Task: estimate the DFT-PBE result for a 2D slab of Ga3TeSe2.
Answer: calculated band gap 1.5 eV

Task: estimate the PBE+rVV10L result for MoNbSe3S [P3m1].
Answer: calculated band gap 0.0 eV

As measured, bulk C (diamond, Fd-3m) has a band gap of 5.5 eV.
Q: What does HSE03 give for the (111) face of cubic diamond (carbon) (H-terminated 4.1 Å slab)?
A: The calculated band gap is 3.7 eV.

Experimentally, bulk TaN (ε, hexagonal B35) has a band gap of 0 eV (a metal, no gap).
Task: estimate the DFT-PBE result for θ-tantalum(III) nitride(11-20) surface (t_film = 13.3 Å).
Answer: calculated band gap 0.0 eV

Q: What does WC give for La3TeS2 [I4/mmm]?
A: The calculated band gap is 0.0 eV.

Experimentally, SiO2 (phase not stated) has a band gap of 9.0 eV (300 K).
Q: What does DFT-PBE give for low cristobalite (silicon(IV) oxide)?
A: The calculated band gap is 5.5 eV.

Task: estimate the PBE+D3(BJ) result for ZnCd2Te3(11-20) surface [P3m1] (t_film = 4.5 Å).
Answer: calculated band gap 2.1 eV

Q: What does DFT (LDA) give for SnZr3Si4S2O14 [Pm]?
A: The calculated band gap is 1.5 eV.

In experiments on bulk CuCl (F-43m), the band gap is 3.4 eV (direct).
Task: estimate the DFT-PBE result for zincblende copper monochloride(110) surface [F-43m] (t_film = 16.8 Å) (remark: doubtful: the cells may differ in a second way, such as a distortion that only some of them made, so their differences needn't come from the stated change).
Answer: calculated band gap 1.4 eV

Task: estimate the HSE06@PBE result for Ag2ReCl6 [R-3].
Answer: calculated band gap 2.3 eV

Task: estimate the LAK result for a 2D slab of GeBiSbTe2Se2.
Answer: calculated band gap 1.0 eV

Q: What does DFT-PBE give for SrCdAlSi2 [P3m1]?
A: The calculated band gap is 0.0 eV.

Experiment gives bulk TiSi2 (Fddd) a band gap of 0 eV (a metal, no gap).
Task: estimate the DFT (LDA) result for C54-titanium disilicide(010) surface (t_film = 12.3 Å).
Answer: calculated band gap 0.0 eV

Task: estimate the HSE03 result for Sn3STe2(10-10) surface [P-3m1] (t_film = 15.0 Å) (remark: doubtful: the step to a band edge, which was taken from another method's bands, may not hold here).
Answer: calculated band gap 0.2 eV

Experiment gives SnO (P4/nmm) an optical gap of 4.2 eV (nanostructure, 1 layer, electron energy-loss onset).
Q: What does r2SCAN+rVV10 give for a 2D slab of SnO (tin(II) oxide) [Pmn21] (layer count 2)?
A: The calculated band gap is 2.3 eV.

Q: What does DFT-PBE give for Hf3ZrN4 [Cm]?
A: The calculated band gap is 0.0 eV.

Task: estimate the HSE03 result for a sheet of Al2TeSe [R3m] (2 layers).
Answer: calculated band gap 1.9 eV

In experiments on bulk SiC (2H, P63mc), the band gap is 3.3 eV (indirect).
Q: What does HSE06@PBE give for 2H-carborundum(10-10) surface [P63mc] (H-terminated 8.0 Å slab)?
A: The calculated band gap is 4.0 eV.

Q: What does DFT (r2SCAN) give for Al3PAs2 [Cm]?
A: The calculated band gap is 1.8 eV.

Q: What does GLLB-SC give for ZnPbS2(11-20) surface [R3m] (t_film = 5.8 Å)?
A: The calculated band gap is 3.3 eV.

Task: estimate the PBE+D3 result for the (010) face of Rb2S (dirubidium sulfide) [Pnma] (t_film = 10.1 Å).
Answer: calculated band gap 1.9 eV

Q: What does PBE0@PBE give for BaPI(010) surface [Cc] (t_film = 12.7 Å) (remark: doubtful: the cells may differ in a second way, such as a distortion that only some of them made, so their differences needn't come from the stated change)?
A: The calculated band gap is 1.3 eV.

Task: estimate the PBE+D3(BJ) result for In2SeS [P63mc].
Answer: calculated band gap 0.6 eV

In the lab, CdO (Fm-3m) shows a band gap of 0.8 eV.
Q: What does SCAN give for CdO [Fm-3m]?
A: The calculated band gap is 0.0 eV.

Task: estimate the HSE03 result for Sn2Si3Ge5 [C2].
Answer: calculated band gap 0.9 eV

Q: What does DFT-PBEsol give for Co6WTa [P4/mmm]?
A: The calculated band gap is 0.0 eV.

Q: What does mBJ give for AlScYN3 [Imm2]?
A: The calculated band gap is 1.5 eV.

Q: What does SCAN give for a 2D slab of 3R-molybdenum(IV) sulfide (layer count 2)?
A: The calculated band gap is 1.3 eV.

Task: estimate the rev-vdW-DF2 result for a sheet of 1T-VTe2 [P-3m1] (1 layer).
Answer: calculated band gap 0.0 eV

Task: estimate the DFT-PBEsol result for the (110) surface of TiVGe2Si2 [F222] (4.1 Å film).
Answer: calculated band gap 0.0 eV

When WSeS (P3m1) is measured, the optical gap is 1.9 eV (film, 1 layer, 0 K, photoluminescence).
Q: What does rev-vdW-DF2 give for a 2D slab of WSeS (tungsten sulfide selenide) [C2/m] (layer count 2)?
A: The calculated band gap is 1.4 eV.

Experimentally, GeO2 (rutile, P42/mnm) has a band gap of 4.68 eV.
Task: estimate the HSE06@PBE result for α-cristobalite germanium oxide.
Answer: calculated band gap 5.1 eV